Calculated properties

PBEsol gives Bi4P4Te3S3 (space group P2/m) a volume of 24.7 Å^3/atom.
PET-OMAD-S (machine-learned potential) predicts that Ga3As2Sb (space group P3m1) has a volume of 24.6 Å^3/atom.
Experiment gives AgSbTe2 (P4/mmm) a volume of 27.91 Å³/atom (293 K, diffraction). PBE predicts that rhombohedral silver antimony telluride has a volume of 28.6 Å^3/atom.
EAM (force field) predicts that NiPtCu₂Fe₄ (space group Amm2) has a volume of 11.7 Å^3/atom.
As measured, ScSe (Fm-3m) has a volume of 20.09 Å³/atom (diffraction). PET-OMAD-S (machine-learned potential) gives rock-salt scandium monoselenide a volume of 19.6 Å^3/atom.
PET-OMat-S (machine-learned potential) gives GaInNAs (space group P3m1) a volume of 19.7 Å^3/atom.
PET-OMat-S (machine-learned potential) gives In₂CS (space group R3m) a volume of 21.5 Å^3/atom.
PBE predicts that TiSiC₂ (space group P3m1) has a volume of 11.8 Å^3/atom.
When LiTaO3 (R3c) is measured, the volume is 10.56 Å³/atom (diffraction). PBEsol predicts that ilmenite-type lithium tantalate has a volume of 11.1 Å^3/atom.
LDA gives Ti₂CTe₂ (space group I4/mmm) a volume of 21.4 Å^3/atom.
Experimentally, C (Fd-3m) has a volume of 5.67 Å³/atom (283 K, diffraction). PBE predicts that C (space group Fd-3m) has a volume of 5.7 Å^3/atom.
In experiments on As2O3 (P21/c), the volume is 16.25 Å³/atom (100 K, diffraction). PBE+D3(BJ) gives claudetite I (arsenic(III) oxide) a volume of 15.7 Å^3/atom.